First-principles data

## ReMo<sub>2</sub>WS<sub>8</sub> (space group Pmm2), +2.4% [010] uniaxial strain
GFN1-xTB (tight binding) results
remark: doubtful: it relaxed to a cell whose proportions differ from the given one's by over 8%
DOS within ~0.4 eV of E<sub>F</sub>: 0.213 states/eV per atom
strain energy: 2.160 meV atom⁻¹
tension-positive uniaxial stress: 1.550 GPa

## ReTi<sub>3</sub>S<sub>8</sub> (space group P-6m2), at 0.5 GPa
WC results
DOS within ~0.4 eV of E<sub>F</sub>: 0.416 states/eV per atom

## Co3Bi2P2 (space group C2/m)
WC results
DOS within ~0.4 eV of E<sub>F</sub>: 0.870 states/eV per atom

## Sn<sub>6</sub>CuAu<sub>5</sub> (space group P-3m1)
DFT-LDA results
DOS within ~0.4 eV of E<sub>F</sub>: 0.341 states/eV per atom

## Au<sub>3</sub>Ba<sub>2</sub>Sb<sub>3</sub>O<sub>8</sub> (space group R32)
PBE+rVV10L results
DOS within ~0.4 eV of E<sub>F</sub>: 0.379 states/eV per atom

## Pd<sub>3</sub>CoTiSi<sub>10</sub> (space group R3m)
DFT (PBE) results
DOS within ~0.4 eV of E<sub>F</sub>: 0.415 states/eV per atom

## LuScAl4O8 (space group C2/m), on the lattice of LuScFe4O8
r2SCAN meta-GGA results
remark: doubtful
DOS within ~0.4 eV of E<sub>F</sub>: 0.282 states/eV per atom

## Ni<sub>2</sub>Co<sub>3</sub>Si<sub>10</sub> (space group Immm), +1% (001) biaxial strain
r2SCAN meta-GGA results
DOS within ~0.4 eV of E<sub>F</sub>: 0.203 states/eV per atom
strain energy: 2.587 meV atom⁻¹
mean in-plane stress σ<sub>∥</sub> (positive = tensile): 3.352 GPa

## NiCo<sub>2</sub>RuSi<sub>8</sub> (space group P2/m), +1% biaxial strain in (001), no Poisson relaxation
SCAN results
remark: doubtful: the average over energy may be far from the value at the Fermi level itself, and can even change the other way
DOS within ~0.4 eV of E<sub>F</sub>: 0.324 states/eV per atom

## Mo<sub>3</sub>TaS<sub>8</sub> (space group Imm2), +3% (010) biaxial strain
r²SCAN+D3(BJ) results
DOS within ~0.4 eV of E<sub>F</sub>: 0.239 states/eV per atom
strain energy: 26.56 meV atom⁻¹
mean in-plane stress σ<sub>∥</sub> (positive = tensile): 7.656 GPa

## NiCo<sub>5</sub>HfGe<sub>6</sub> (space group Cmm2)
r2SCAN meta-GGA results
remark: doubtful: the run may have ended in a false, metastable or unconverged electronic or spin state
DOS within ~0.4 eV of E<sub>F</sub>: 0.649 states/eV per atom
spin polarisation near the Fermi level: -13.50 %
highest spin magnetic moment among all atomic sites: 1.327 Bohr magnetons

## W<sub>3</sub>Ta<sub>3</sub>C<sub>5</sub> (space group Cm)
DFT (PBEsol) results
DOS within ~0.4 eV of E<sub>F</sub>: 0.392 states/eV per atom

## CuAl5 (space group P-3m1), -4.5% uniaxial strain along [0001], other dimensions held
DFT-LDA results
DOS within ~0.4 eV of E<sub>F</sub>: 0.343 states/eV per atom

## Nb<sub>2</sub>Ti<sub>3</sub>ZrN<sub>6</sub> (space group P4/mmm), +3% [100] uniaxial strain
DFT-LDA results
DOS within ~0.4 eV of E<sub>F</sub>: 0.457 states/eV per atom

## vuorelainenite (V<sub>2</sub>MnO<sub>4</sub>)
DFT (PBE) results
remark: not the ground state
DOS within ~0.4 eV of E<sub>F</sub>: 0.735 states/eV per atom
spin polarisation near the Fermi level: 85.72 %
highest spin magnetic moment among all atomic sites: 4.386 Bohr magnetons
expt.: ordered moment 4.2 μB (for Mn, roughly, at 5 K, by neutron diffraction, on a powder)

## Cr<sub>5</sub>TaN<sub>6</sub> (space group P-6m2), at 12 GPa
DFT (PBE) results
DOS within ~0.4 eV of E<sub>F</sub>: 0.637 states/eV per atom